Calculated properties

1. eta-Cu2In, under 7.5 GPa pressure: PET-OMat-S (machine-learned potential) V/N 14 Å^3/atom
2. Zn2SSe (space group P3m1), (0001) biaxial strain, ε = +0.75%: MACE-MPA-0 (machine-learned potential) V/N 22 Å^3/atom
3. TiNiGe2Si2 (space group C2), under 10 GPa pressure: r²SCAN V/N 13 Å^3/atom
4. Cu2ScAlO4 (space group P-3m1): rigid-ion Morse (force field) V/N 11 Å^3/atom
5. Li2SrSiO4 (space group P3121): GGA-PBEsol V/N 11 Å^3/atom
6. AuSb4 (space group Ccce): GGA-PBEsol V/N 26 Å^3/atom
7. Sc3In2N5 (space group C2/m): GGA-PBEsol V/N 12 Å^3/atom
8. CoNiSi4 (space group P4/mmm), (001) biaxial strain, ε = +3%: GGA-PBEsol V/N 13 Å^3/atom
9. HfNb2N3 (space group I4/mmm): MACE-MPA-0 (machine-learned potential) V/N 11 Å^3/atom
10. Al3InN4 (space group P-43m), under 4.5 GPa pressure: GGA-PBE V/N 12 Å^3/atom
11. CsLaAsCl (space group R3m): GGA-PBEsol V/N 35 Å^3/atom
12. Si5CGe4 (space group R3m): GGA-PBE V/N 20 Å^3/atom
13. InB3N2As2 (space group R3m), at 8 GPa: LDA V/N 11 Å^3/atom
14. K5CuSe3 (space group P-62m), (0001) biaxial strain, ε = +1.5%: GGA-PBEsol V/N 36 Å^3/atom
15. ZnHgSSe (space group R3m), -0.5% biaxial strain in the (0001) plane: GGA-PBEsol V/N 24 Å^3/atom
16. Al3GaN4 (space group Pm-3m), under 6 GPa pressure: GGA-PBEsol V/N 8 Å^3/atom
17. Ta2NbCo9 (space group P-3m1), (10-10) biaxial strain, ε = +1%: PET-MAD-S 1.6 (machine-learned potential) V/N 12 Å^3/atom
18. Os (osmium) (space group P6_3/mmc), under 7.5 GPa pressure: GGA-PBEsol V/N 14 Å^3/atom [experimental value: Os (P63/mmc) at ambient pressure: volume = 13.98 Å³/atom (diffraction)]
19. Al3AsSb2 (space group P3m1), -3% biaxial strain in the (10-10) plane: GGA-PBEsol V/N 26 Å^3/atom
20. VNb2GeSi5 (space group I4mm): PET-OMat-S (machine-learned potential) V/N 15 Å^3/atom
21. InAlPAs (space group Pmm2): PET-OMat-S (machine-learned potential) V/N 25 Å^3/atom
22. TaSiC2 (space group P3m1), (0001) biaxial strain, ε = +1.5%: GGA-PBE V/N 13 Å^3/atom
23. In2Ga5AlN8 (space group Cm), +1.5% biaxial strain in the (100) plane: GGA-PBEsol V/N 12 Å^3/atom
24. wurtzite AlAs (space group P63mc): r²SCAN+D3(BJ) V/N 23 Å^3/atom [experimental value: AlAs (F-43m): volume = 22.67 Å³/atom (diffraction)]